First-principles data

When the (100) surface of Ca4ScZn5 (P4/mmm) (ending in 2 Zn (out of 5 Zn) over Ca4Sc) is calculated with r2SCAN meta-GGA, the work function is 3.69 eV.

We ran r2SCAN+rVV10 on a (1-10)-oriented triclinic SrP15 surface (P-1, triclinic) (top layer a half layer of Sr, then P) and found that its work function is 2.73 eV.

We ran r2SCAN meta-GGA on a (114)-oriented tetragonal La12MgIn3 surface (P4/mmm, tetragonal) (top layer La12MgIn3, then La12MgIn3) and found that its work function is 3.06 eV.

We ran r2SCAN meta-GGA on a (100)-oriented cubic CaCr2Al20 surface (Fd-3m, cubic) (top layer 2 Al, then 4 Al (out of CaAl4) and 2 Al) and found that its work function is 4.43 eV.

When a (001)-oriented orthorhombic CaNiGa2 surface (Cmcm, orthorhombic) (top layer Ga, then CaNi) is calculated with r2SCAN meta-GGA, the work function is 4.17 eV.

We ran r2SCAN+rVV10 on a (112)-oriented tetragonal TeSe surface (I4/mmm, tetragonal) (top layer TeSe, then TeSe) and found that its work function is 4.79 eV.

When the (100) surface of CaY4Ag5 (P4/mmm) (ending in 5 Ag over CaY4) is calculated with r2SCAN meta-GGA, the work function is 3.97 eV.

When a (110)-oriented monoclinic YCu2O4 surface (C2/c, monoclinic) (top layer a half layer of Cu, then YO) is calculated with r2SCAN meta-GGA, the work function is 5.05 eV.

When a (100)-oriented cubic Sr21In8Pb7 surface (Fm-3m, cubic) (top layer a half layer of Sr, then 4 Sr and 4 In) is calculated with r2SCAN meta-GGA, the work function is 2.75 eV.

We ran r2SCAN meta-GGA on a (0001)-oriented hexagonal Ta5Al3C surface (P63/mcm, hexagonal) (top layer Ta3Al3, then Ta2C) and found that its work function is 4.48 eV.

We ran r2SCAN meta-GGA on a (310)-oriented tetragonal Zr4CN surface (I41md, tetragonal) (top layer 2 Zr, then 2 Zr and CN) and found that its work function is 3.65 eV.

We ran r2SCAN meta-GGA on the (001) surface of TiMo5Si2 (P-4m2) (ending in half a plane of Ti over Mo2Si) and found that its work function is 3.93 eV.

We ran r2SCAN meta-GGA on a (10-10)-oriented hexagonal ScPdGe surface (P-62m, hexagonal) (top layer a half layer of Pd, then ScPdGe) and found that its work function is 4.20 eV.

We ran r2SCAN meta-GGA on a (0001)-oriented hexagonal CePt2B surface (P6222, hexagonal) (top layer B, then CePt2) and found that its work function is 4.00 eV.

We ran r2SCAN meta-GGA on a (001)-oriented orthorhombic CaCo2Ga3 surface (Cmcm, orthorhombic) (top layer 2 Co, then CaGa3) and found that its work function is 3.65 eV.

When a (001)-oriented tetragonal Pt2CuIn surface (P4/mmm, tetragonal) (top layer 2 Pt, then CuIn) is calculated with r2SCAN meta-GGA, the work function is 5.49 eV.

When a (001)-oriented monoclinic Ti3TaO8 surface (P2, monoclinic) (top layer 2 O, then Ta) is calculated with r2SCAN meta-GGA, the work function is 4.08 eV.

When the (111) surface of Mg6Ga2N (Fm-3m) (ending in Mg3Ga over N) is calculated with r2SCAN meta-GGA, the work function is 3.96 eV.

We ran r2SCAN meta-GGA on a (0001)-oriented hexagonal FeNb3S6 surface (P6322, hexagonal) (top layer Fe, then 3 S) and found that its work function is 3.10 eV.

We ran r2SCAN meta-GGA on a (0001)-oriented hexagonal PtPb surface (top layer a half layer of Pt, then Pb) and found that its work function is 4.22 eV.

In the lab, the (100) surface of LaB6 (Pm-3m) shows a work function of 2.68 eV (single crystal, (100) face, 300 K, field-emission retarding potential). When a (100)-oriented cubic LaB6 surface (Pm-3m, cubic) (top layer La, then B) is calculated with r2SCAN meta-GGA, the work function is 2.03 eV.

When a (001)-oriented tetragonal Y4TaN5 surface (I4, tetragonal) (top layer Ta, then Y4N4) is calculated with r2SCAN meta-GGA, the work function is 2.35 eV.

When a (10-11)-oriented trigonal BaCaZn2Ge2 surface (P-3m1, trigonal) (top layer a half layer of Ca, then Zn) is calculated with r2SCAN meta-GGA, the work function is 2.93 eV.

We ran r2SCAN meta-GGA on a (0001)-oriented Ta4AlC3 MAX phase surface (top layer Ta, then C) and found that its work function is 4.82 eV.